Calculated properties

When TiAgSi2 (P4/nmm) is calculated with PBEsol, the bulk modulus is 135 GPa.
We ran r2SCAN on Mo3RuIrPt (Amm2) (+2.4% uniaxial strain along [001], other dimensions held) (remark: doubtful) and found that its E_strained − E_unstrained is 11.42 meV atom⁻¹.
We ran PET-OMat-S (machine-learned potential) on KZrTe2 (R3m) and found that its frequency of the lowest Γ-point optical mode (negative values denote imaginary frequencies) is 87.98 cm^-1.
We ran rVV10 on C14H14Cl2N2OZn (P-1) (remark: doubtful: the cell isn't fully relaxed) and found that its mean atomic volume is 10.6 Å³/atom. Experiment gives it a volume of 11.29 Å³/atom (293 K, diffraction).